Calculated properties

4H-silicon carbide [#186], sheared by +4.5% between the [0001] and [1-100] axes by GGA-PBEsol (remark: without LO-TO splitting) -> highest-frequency Γ mode without LO–TO splitting 907 cm-1; vs observed: unstrained SiC (3-layer polytype, F-43m): highest zone-centre phonon 795 cm⁻¹ (Raman)